DFT results

AlMgB2 (space group R3m) | r²SCAN | E_form: -0.1 eV per atom
NaBO2 (space group R-3c) | HSE | E_form: -2.3 eV per atom; vs lab value: NaBO2 (trigonal, R-3c): formation enthalpy -976 kJ/mol (298 K)
CuI (space group P-3m1) | r2SCAN+rVV10 | mass density: 6.04 g/cm³ | decomposition energy (negative if stable): 14 meV per atom | cohesive energy (E_coh): 2.97 eV per atom; vs lab value: CuI (F-43m): cohesive energy 2.66 eV per atom (heats of formation); CuI (marshite, γ, sphalerite type, F-43m): density 5.68 g/cm³
Ba3Cs2GeCl4 (space group I4/mmm) | HSEsol | average volume per atom: 37 Å^3/atom
Be4PbO5 (space group P-42_1m) | r2SCAN+rVV10 | total magnetic moment per atom: 0.0 μB per atom
GdNa3O3 (space group Pm-3m) | r²SCAN | E_form: -2.3 eV per atom
CuCs5Se3 (space group P6_3/mmc) | GGA-PBE | mass density: 3.62 g/cm³ | decomposition energy (negative if stable): 8 meV per atom | cohesive energy (E_coh): 2.63 eV per atom
FeMnCu2S4 (space group I-42m) | r²SCAN | mass density: 4.11 g/cm³ | decomposition energy (negative if stable): 24 meV per atom | cohesive energy (E_coh): 4.04 eV per atom | density of states at the Fermi level: 0.55 per eV per atom
CaHfF6 (space group P-31c) | r²SCAN | calculated VBM–CBM gap: 8.5 eV
ScMnO3 (space group P2_1/c) | GGA-PBE | total magnetic moment per atom: 0.0 μB per atom
AuAg2Cu3Si (space group R-3m) | r²SCAN | mass density: 10.21 g/cm³ | cohesive energy (E_coh): 3.56 eV per atom | density of states at the Fermi level: 0.28 per eV per atom
fresnoite-type TiBa2Ge2O8 (space group P4bm) | r2SCAN+rVV10 | calculated VBM–CBM gap: 4.5 eV
IrTe6Cl3 (space group R-3c) | HSE | calculated VBM–CBM gap: 1.7 eV
CoBaO2 (space group P2_1/c) | r2SCAN+U | average volume per atom: 17 Å^3/atom; vs lab value: CoBaO2 (P3121): volume 16.62 Å³/atom (diffraction)
PdO2 (space group Pnnm), without spin polarization | r²SCAN | calculated direct gap Eg^dir: 0.85 eV
FeMn3S4 (space group I-42m) | r²SCAN | total magnetic moment per atom: 0.1 μB per atom
ZnCs2BrCl3 (space group P2_1/m) | HSEsol | E_form: -1.8 eV per atom
CrO3 (space group Ama2) | GGA-PBE | calculated VBM–CBM gap: 2.3 eV; vs lab value: CrO3 (phase not stated): optical gap 2.0 eV (crystalline phase)
AlInSb2 (space group I-42d) | r2SCAN+rVV10 | average volume per atom: 32 Å^3/atom
SnBr2 (space group P6_3/m) | HSE | calculated direct gap Eg^dir: 3.19 eV; vs lab value: SnBr2 (Pnma): band gap 3.4 eV
CrBaCsF5 (space group I4/mmm) | r2SCAN+U+rVV10 | average volume per atom: 18 Å^3/atom
KOH·2H2O (space group P4_2mc) | r2SCAN+rVV10 | mass density: 2.00 g/cm³ | decomposition energy (negative if stable): 36 meV per atom | cohesive energy (E_coh): 3.57 eV per atom
AlCmO3 (space group Pnma) | r²SCAN | mass density: 10.08 g/cm³ | cohesive energy (E_coh): 6.65 eV per atom
PdK2I2Br4 (space group Imm2) | r2SCAN+rVV10 | average volume per atom: 32 Å^3/atom